DFT results

| formula | space group | system | measured | theory | result |
|---|---|---|---|---|---|
| NiInF3 | Pm-3m | start: HSE06 | - | G0W0 from HSE06 | G₀W₀(HSE06) fundamental gap 5.31 eV; G0W0/HSE06 lowest spin-allowed direct bandgap 5.31 eV; spin splitting of the conduction band edge (HSE06+G0W0) 0.00 eV; energy separation between spin-up and spin-down valence band maxima from one-shot GW on HSE06 0.00 eV |
| H3AsO4 | P21 | - | - | r²SCAN | volume per atom 10.5 Å^3/atom |
| Mn3V2S8 | P-3m1 | - | - | GGA-PBE | site magnetic moment (max.) 2.41 μB; saturation magnetic polarisation J_s 0.44 T; abs((N_↑ − N_↓)/(N_↑ + N_↓)) at E_F 48 % |
| Na5LiO3 | P2/c | - | - | GGA-PBE | volume per atom 14.1 Å^3/atom |
| Zn4ON2 | R3m | - | - | r²SCAN+rVV10 | calculated density 6.22 g/cm3; crystal binding energy relative to isolated atoms 3.24 eV atom⁻¹; total DOS at the Fermi energy 0.012 per eV per atom |
| FeRhO4 | Cmmm | - | - | r²SCAN | site magnetic moment (max.) 1.55 μB; saturation magnetic polarisation J_s 0.00 T; abs((N_↑ − N_↓)/(N_↑ + N_↓)) at E_F 0.0 %; energetic preference for ferromagnetism over the lowest-lying alternative ordering -126 meV per magnetic atom |
| GdCu2Si2 | I4/mmm | - | - | r²SCAN+rVV10 | calculated density 7.24 g/cm3; decomposition energy (negative if stable) -106 meV/atom; crystal binding energy relative to isolated atoms 5.07 eV atom⁻¹; total DOS at the Fermi energy 0.23 per eV per atom |
| Cd3Sb2 | P42/nmc | - | - | HSE | computed band gap E_g 0.18 eV |
| marcasite-type FeSe2 | Pnnm | - | density = 7.139 g/cm³ (ferroselite, calculated from measured cell, X-ray) | GGA-PBE | calculated density 7.11 g/cm3; decomposition energy (negative if stable) -144 meV/atom; crystal binding energy relative to isolated atoms 3.74 eV atom⁻¹ |
| ScHfFe4 | F-43m | - | - | r²SCAN | site magnetic moment (max.) 2.48 μB; saturation magnetic polarisation J_s 0.94 T; abs((N_↑ − N_↓)/(N_↑ + N_↓)) at E_F 1 % |
| Cs2CuF6 | I4/mmm | - | Cs2CuF6 (Fm-3m): volume = 19.41 Å³/atom (diffraction) | HSE | volume per atom 20.7 Å^3/atom |
| AgTiVSe4 | P2/m | - | - | r²SCAN+rVV10 | formation energy from the elements -0.91 eV atom⁻¹ |
| Mn2MoO5 | C2/m | - | - | r²SCAN+U | computed band gap E_g 1.77 eV |
| BaBiTa2N5 | Amm2 | - | - | r²SCAN | volume per atom 14.6 Å^3/atom |
| TaNbS2Cl6 | P-1 | compare: mixture | - | GGA-PBE | electronic band gap at the PBE level 1.81 eV |
| Sr3S2I2 | R-3m | - | - | r²SCAN+rVV10 | calculated density 4.08 g/cm3; decomposition energy (negative if stable) 37 meV/atom; crystal binding energy relative to isolated atoms 4.35 eV atom⁻¹ |
| antiperovskite Sr3SnO | Pm-3m | ISPIN = 1 | - | r²SCAN | volume per atom 27.3 Å^3/atom |
| LiWOF2 | P1 | - | - | r²SCAN+rVV10 | calculated density 7.56 g/cm3; decomposition energy (negative if stable) 398 meV/atom; crystal binding energy relative to isolated atoms 5.14 eV atom⁻¹ |
| LiCuFe2S4 | Fmm2 | - | - | r²SCAN | magnetization M 0.00 μ_B/atom |
| NaZnPO4 | Cmcm | - | - | r²SCAN | calculated density 3.75 g/cm3; decomposition energy (negative if stable) 50 meV/atom; crystal binding energy relative to isolated atoms 4.70 eV atom⁻¹ |
| Cs2Cu2TiSe4 | P42/mcm | - | - | r²SCAN | calculated density 5.05 g/cm3; decomposition energy (negative if stable) -54 meV/atom; crystal binding energy relative to isolated atoms 3.80 eV atom⁻¹ |
| Si4H | P2/m | - | - | GGA-PBE | calculated density 1.75 g/cm3; decomposition energy (negative if stable) 43 meV/atom; crystal binding energy relative to isolated atoms 4.06 eV atom⁻¹ |
| Li3N | R3m | - | Li3N (hexagonal, P6/mmm): density = 1.27 g/cm³ (298 K) | r²SCAN | calculated density 1.71 g/cm3; decomposition energy (negative if stable) 38 meV/atom; crystal binding energy relative to isolated atoms 2.79 eV atom⁻¹ |
| Li2MgTi3O8 | R3m | - | - | r²SCAN | magnetization M 0.00 μ_B/atom |